Simulation summary

Compound, Space group, Case, Functional, Remark, Result, measured
cubic Ni4N, "Pm-3m, cubic", -, r2SCAN, -, volume per atom 10.1 Å³/atom, -
orthorhombic CsBiMn4Te3(001), "Amm2, orthorhombic", -, r²SCAN+rVV10, -, surface energy per unit area 0.21 J m-2, -
tetragonal TaMo4C, "P4mm, tetragonal", -, r2SCAN, -, crystal density 11.24 g/cc; decomposition energy (negative if stable) 13 meV atom⁻¹; cohesive energy (E_coh) 6.57 eV atom⁻¹; electronic DOS g(EF) 0.44 per eV per atom, -
orthorhombic MgCoNi, "Imma, orthorhombic", "double counting: fixed, bands: r2scan, kelvin: 600", "r²SCAN+DMFT at 600 K with a fixed double counting, paramagnetic", -, paramagnetic DMFT band gap 0.0 eV; largest screened local moment along one axis from paramagnetic DMFT 0.52 μB; maximum DMFT instantaneous local moment √⟨m_z²⟩ 1.45 μB, -
PbTiO3, R-3, -, r²SCAN+U+rVV10, -, volume per atom 15.3 Å³/atom, "PbTiO3 (P4mm): volume 12.66 Å³/atom (90 K, diffraction)"
monoclinic VO, "P2/c, monoclinic", -, r²SCAN+U, -, bulk modulus B 182 GPa, -
SrBeC2O6, I-42d, -, "the learned potential PET-MAD, at its own relaxed structure and not DFT's", -, MLIP-relaxed volume 11.31 Å³/atom; MLIP formation energy (MLIP-relaxed structures) -2.212 eV atom⁻¹; machine-learned force field energy above the hull of competing phases at MLFF-optimised geometries 57 meV atom⁻¹, -
monoclinic LaNbS4, "C2/c, monoclinic", -, r²SCAN+rVV10, -, theoretical Eg (direct) 0.77 eV, -
tetragonal MnCuAs, "P4/nmm, tetragonal", -, r²SCAN+rVV10, -, crystal density 7.23 g/cc; decomposition energy (negative if stable) 132 meV atom⁻¹; cohesive energy (E_coh) 3.73 eV atom⁻¹; electronic DOS g(EF) 0.47 per eV per atom, -
hexagonal Ba3RhSe5, "P63/mcm, hexagonal", -, r2SCAN, the magnetic order is undecided, maximum magnetic moment on an individual atom 0.45 μB; saturation magnetisation μ_0M_s 0.04 T; spin polarization ratio at the Fermi energy (absolute value) 81 %; energy gain of the FM state over the most stable alternative spin configuration 5 meV per magnetic atom, -
half-Heusler VNiSb, -, -, r2SCAN, -, maximum magnetic moment on an individual atom 1.91 μB; saturation magnetisation μ_0M_s 0.46 T; spin polarization ratio at the Fermi energy (absolute value) 100 %; energy gain of the FM state over the most stable alternative spin configuration 41 meV per magnetic atom, -
cubic Y4ZrRh6Ge6, "Im-3m, cubic", -, r2SCAN, -, E_f -0.98 eV atom⁻¹, -
trigonal Sr4TaP, "P-3m1, trigonal", -, r2SCAN, -, net magnetic moment μ 0.16 μB per atom, -
orthorhombic Mn2Pd, "Cmmm, orthorhombic", -, r2SCAN, -, bulk modulus B 117 GPa, -
FeGeVO5, C2/c, -, r²SCAN+U, -, net magnetic moment μ 0.38 μB per atom, -
CaFeRuO4, P21/c, -, r²SCAN+U, -, crystal density 5.70 g/cc; decomposition energy (negative if stable) 55 meV atom⁻¹, -
rhombohedral Hf2Nb2Mn6GaAl(10-17), "R3m, rhombohedral", -, r2SCAN, -, surface energy per unit area 2.18 J m-2, -
MnPdAl, P63/mmc, -, r2SCAN, -, E_f -0.61 eV atom⁻¹, -
orthorhombic Hg5GaP2O, "Pca21, orthorhombic", -, r²SCAN+rVV10, -, volume per atom 21.5 Å³/atom, -
monoclinic YNb3O6, "C2/m, monoclinic", -, r2SCAN, -, E_f -2.81 eV atom⁻¹, -
hexagonal SrTiSi4N7, "P63mc, hexagonal", -, r2SCAN, -, maximum magnetic moment on an individual atom 0.69 μB; saturation magnetisation μ_0M_s 0.08 T; energy gain of the FM state over the most stable alternative spin configuration 3 meV per magnetic atom, -
orthorhombic Li2BeGeO4, "C2221, orthorhombic", -, HSE06, -, theoretical Eg (direct) 6.38 eV, -
FeRhO3, P63/mmc, -, PBE0, -, E_f -1.35 eV atom⁻¹, -
Mo3Fe, Pm-3n, -, PBEsol, -, volume per atom 14.2 Å³/atom, -